## Al8NbMo3N16H8 (Pmm2, #25)
r2SCAN results
bulk modulus: 79 GPa

## AcAsS (Pnma)
r2SCAN+rVV10 results
bulk modulus: 70 GPa

## BaLaAlOsSiO3 (P4/nmm, #129)
r2SCAN results
bulk modulus: 129 GPa

## GaTaF6 (Ia-3, #206)
r2SCAN results
bulk modulus: 21 GPa

## Ba6Cd2As2S5 (R-3m, #166)
r2SCAN results
bulk modulus: 46 GPa

## Pr3SbSe3 (I4_132, #214)
r2SCAN+rVV10 results
bulk modulus: 46 GPa

## TlBO2 (R-3c)
r2SCAN results
bulk modulus: 31 GPa

## Zr2Ta2C3 (R-3m, #166)
r2SCAN results
bulk modulus: 244 GPa

## Ti3CuC2 MAX phase
r2SCAN results
bulk modulus: 163 GPa

## ScAlO3 (R-3, #148)
r2SCAN results
bulk modulus: 217 GPa
lab value: ScAlO3 (orthorhombic perovskite, Pnma): bulk modulus 218 GPa (298 K)

## K7In7Al2S16 (P1, #1)
r2SCAN+rVV10 results
bulk modulus: 28 GPa

## CrCoB (Pnma, #62)
PBEsol results
bulk modulus: 320 GPa

## CsKCuPO4 (P212121)
r2SCAN results
bulk modulus: 18 GPa

## TaPd9In2 (P4/mmm, #123)
r2SCAN results
bulk modulus: 176 GPa

## K12Cd6Te11 (Cm, #8)
r2SCAN+rVV10 results
bulk modulus: 17 GPa

## LiAgMg2Pd(PO4)2(SO4) (C2/c, #15)
r2SCAN+rVV10 results
bulk modulus: 106 GPa

## YHf3N4 (P6_3/mmc, #194)
r2SCAN results
bulk modulus: 242 GPa

## SnWO4 (Pnma, #62)
r2SCAN results
bulk modulus: 11 GPa
lab value: SnWO4 (Pnna): bulk modulus 73.6 GPa (synchrotron powder XRD in a diamond-anvil cell)

## YThFeCo3Al2 (Pmma, #51)
r2SCAN results
bulk modulus: 86 GPa

## CaPbI4 (C2/m, #12)
r2SCAN+rVV10 results
bulk modulus: 14 GPa

## Zr2O3Te (P21/c)
r2SCAN+rVV10 results
bulk modulus: 66 GPa

## Ca3YO3N (I-42m, #121)
r2SCAN results
bulk modulus: 120 GPa

## MgRu2OsGeSi3 (P-1, #2)
r2SCAN results
bulk modulus: 192 GPa

## Zn3SiAs2S2 (P-4m2)
r2SCAN results
bulk modulus: 77 GPa

## Tl4HfS4 (P21/c)
r2SCAN+rVV10 results
bulk modulus: 23 GPa

## MnGa14SiAs16 (Cm, #8)
r2SCAN results
bulk modulus: 71 GPa

## beta-GeSe2 (P21/c)
r2SCAN+rVV10 results
bulk modulus: 14 GPa

## Pd5AlTe (P4/mmm)
r2SCAN results
bulk modulus: 142 GPa

## monoclinic Mo9O26 (P2/c, #13)
r2SCAN+U results
bulk modulus: 99 GPa

## Y3TaN4 (Cmmm, #65)
r2SCAN results
bulk modulus: 209 GPa

## Ba2PtZnC6 (P-6m2, #187)
r2SCAN+rVV10 results
bulk modulus: 113 GPa

## Zr3In (Cmcm, #63)
r2SCAN results
bulk modulus: 91 GPa